Calculated properties

ZnRhMn (No. 107) / DFT (r2SCAN) / largest site-resolved magnetic moment: 3.90 Bohr magnetons / magnetisation μ0M: 0.00 T / abs((N_↑ − N_↓)/(N_↑ + N_↓)) at EF: 0.0 % / FM stabilisation energy against the most favourable competing order: -7.5 meV per magnetic atom
MoKOCl4 (No. 75) / r2SCAN+U+rVV10 / largest site-resolved magnetic moment: 0.41 Bohr magnetons / magnetisation μ0M: 0.00 T / FM stabilisation energy against the most favourable competing order: -1 meV per magnetic atom
Co9P (Cmcm) / DFT (r2SCAN) / largest site-resolved magnetic moment: 2.02 Bohr magnetons / magnetisation μ0M: 1.61 T / abs((N_↑ − N_↓)/(N_↑ + N_↓)) at EF: 58 % / FM stabilisation energy against the most favourable competing order: 108.7 meV per magnetic atom
MnLaSiSb (No. 139) / DFT (r2SCAN) / largest site-resolved magnetic moment: 3.73 Bohr magnetons / magnetisation μ0M: 0.00 T / abs((N_↑ − N_↓)/(N_↑ + N_↓)) at EF: 0.0 % / FM stabilisation energy against the most favourable competing order: -190 meV per magnetic atom
Mn2NaCsAs2 (No. 129) / r2SCAN+rVV10 / largest site-resolved magnetic moment: 3.98 Bohr magnetons / magnetisation μ0M: 0.00 T / abs((N_↑ − N_↓)/(N_↑ + N_↓)) at EF: 0.0 % / FM stabilisation energy against the most favourable competing order: -356 meV per magnetic atom
AlZrCo2 (No. 225) / DFT (PBE) / largest site-resolved magnetic moment: 0.63 Bohr magnetons / magnetisation μ0M: 0.21 T / abs((N_↑ − N_↓)/(N_↑ + N_↓)) at EF: 99 % / FM stabilisation energy against the most favourable competing order: 13 meV per magnetic atom; vs observed: saturation moment per atom 0.1975 μB
CoRbCsO3 (No. 40) / r2SCAN+U / largest site-resolved magnetic moment: 2.84 Bohr magnetons / magnetisation μ0M: 0.00 T / FM stabilisation energy against the most favourable competing order: -291 meV per magnetic atom
CdHgLa (No. 194) / r2SCAN+rVV10 (remark: the magnetic order is undecided) / largest site-resolved magnetic moment: 0.13 Bohr magnetons / magnetisation μ0M: 0.04 T / abs((N_↑ − N_↓)/(N_↑ + N_↓)) at EF: 22 % / FM stabilisation energy against the most favourable competing order: 4 meV per magnetic atom